First-principles data

Compound & Space group & System & Functional & Remark & Result & expt. \\
\hline
LiTlTiF6 & P312 & +3% biaxial strain in the (0001) plane, other dimensions held & DD-r2SCANH & - & calculated direct band gap 7.769 eV & - \\
Ti₇CoCu₈ & Pmm2 & - & EAM (force field) & - & mean atomic volume 14.4 Å³/atom & - \\
YWP3 & Cmcm & - & SevenNet-l3i5 (machine-learned potential) & doubtful: it relaxed to a cell whose proportions differ from the given one's by over 8% & mean atomic volume 26.7 Å³/atom & - \\
Sc₄FeAl₃ & P4/mmm & under biaxial strain of +0.8% in the (001) plane & r²SCAN & doubtful & strain energy Es 0.877 meV per atom & - \\
ordered Ga₀.₂Al₀.₈P₀.₄As₀.₆ & R3m & sheared by +3.6% between the [112̄0] and [0001] axes & GGA-PBEsol & - & orientationally averaged effective hole mass (harmonic average) 0.244 m0; strain energy Es 3.313 meV per atom; shear stress 1.349 GPa & - \\
Bi₄As₂Te₃ & P3̄m1 & - & rVV10 & without LO-TO splitting & highest optical phonon frequency at Γ 150 cm^-1 & - \\
SrBi2O6 & P-31m & at 2.5 GPa & r²SCAN & - & orientationally averaged effective hole mass (harmonic average) 3.637 m0 & - \\
SnNi₅ & P6̄2m & - & PET-OMat-S (machine-learned potential) & - & softest optical mode frequency at q = 0 (negative if unstable) 115.2 cm^-1 & - \\
Pt₄CoNi & P4/nmm & sheared by +4.5% between the [110] and [001] axes & r²SCAN & - & DOS within ~0.4 eV of EF 0.853 states/eV per atom; near-EF spin polarization -47.27 %; maximum local spin moment 2.196 Bohr magnetons & - \\
Ta₂CoIrGe₂ & Pmc2₁ & under biaxial strain of +2.4% in the (100) plane & r2SCAN-L & doubtful: the average over energy may be far from the value at the Fermi level itself, and can even change the other way & DOS within ~0.4 eV of EF 0.431 states/eV per atom & - \\
ordered Si₀.₇₅Ge₀.₂₅C & Cm & Cm ordered phase, 42% dissimilar pairs & PET-MAD-S 1.6 (machine-learned potential) & - & mean atomic volume 10.7 Å³/atom & - \\
GeCl₃F₃Si & C2/m & pressure: 1 GPa & HSE06+D3 & - & calculated Eg 6.37 eV & - \\
VWRu₂Ni₄Si₁₀ & C2 & - & HSE & doubtful: it includes the strain energy of another functional's geometry & formation energy -0.36 eV per atom & - \\
Mo3Al2C & P4132 & +1.6% uniaxial strain along [111], other dimensions held & GGA-PBEsol & - & DOS within ~0.4 eV of EF 0.678 states/eV per atom; strain energy Es 3.920 meV per atom; longitudinal stress in uniaxial tension (+) or compression (−) 6.099 GPa & - \\
AgCu2PS4 & I-42m & - & r²SCAN & - & compression modulus 78 GPa & - \\
Sr₂Pt₆Sn & C2/m & - & r²SCAN & - & Pt-site bond distance averaged over the first neighbor shell 2.806 angstrom & - \\
Sc₂FeCo₃ & R3̄m & under biaxial strain of +1.6% in the (0001) plane & TASK & - & magnetic moment 0.83 μB/atom & - \\
Mn₂RuGa & P4/mmm & same cell size and shape as Mn₂FeGa & MS-B86bl & - & DOS within ~0.2 eV of EF 0.710 states/eV per atom; Fermi-surface average of vF 3.183 10⁵ m/s; near-EF spin polarization 18.89 %; maximum local spin moment 3.053 Bohr magnetons & - \\
BaCu3O4 & Cmmm & +1.5% uniaxial strain along [001] & GGA-PBEsol & doubtful & magnetic moment 0.05 μB/atom & - \\
CoI₃ & C2/m & - & r2SCAN+rVV10 & - & compression modulus 21 GPa & - \\
CsKUBr₆ & F4̄3m & under biaxial strain of +1.5% in the (111) plane & r2SCAN-L & - & magnetic moment 0.22 μB/atom & - \\
WSe₂ & P6̄m2 & - & DFT-LDA & - & mean atomic volume 20.2 Å³/atom & WSe2 (P63/mmc): volume 20.26 Å³/atom (diffraction) \\
Nb₂O₅ & P1̄ & pressure: 8 GPa & r2SCAN+D3(BJ) & - & mean atomic volume 10.7 Å³/atom & Nb2O5 (C2/c) at ambient pressure: volume 11.91 Å³/atom (diffraction) \\
FeRuZn₆ & Cmcm & sheared by +0.75% between the [010] and [001] axes & r²SCAN & - & DOS within ~0.4 eV of EF 0.275 states/eV per atom; maximum local spin moment 2.485 Bohr magnetons; strain energy Es 0.204 meV per atom; shear stress 0.652 GPa & - \\
AgCd₅ & I4/mcm & - & HSE & - & mean atomic volume 22.5 Å³/atom & - \\
Sn₂MgO₃ & Pmn2₁ & under biaxial strain of +2% in the (001) plane & BLYP & - & calculated direct band gap 1.767 eV & - \\
FeCo₂Ga₃ & P4/mmm & - & GGA-PBEsol & - & magnetic moment 0.03 μB/atom & - \\
CdSb₂ & P3̄m1 & - & DFT-LDA & - & DOS within ~0.2 eV of EF 0.429 states/eV per atom; Hill shear modulus 22.76 GPa; VRH Young's modulus 60.26 GPa; Hill-averaged Poisson ratio 0.324; longitudinal acoustic velocity (polycrystalline average) 3.436 km/s; transverse wave speed cT in a polycrystalline solid 1.754 km/s & - \\
Y₃Os₂Au & P4/mmm & - & SG4 & - & formation energy -0.31 eV per atom & - \\
FeZn₆ & Fm3̄m & ferromagnetically ordered & HSE & - & DOS within ~0.4 eV of EF 0.265 states/eV per atom; maximum local spin moment 2.772 Bohr magnetons & - \\
GeH₂Cl₂ & C2/m & - & HSE & doubtful & orientationally averaged effective hole mass (harmonic average) 3.319 m0 & - \\
Ca₇As₃O₂ & I4/mmm & - & HISS & - & softest optical mode frequency at q = 0 (negative if unstable) 69.87 cm^-1 & - \\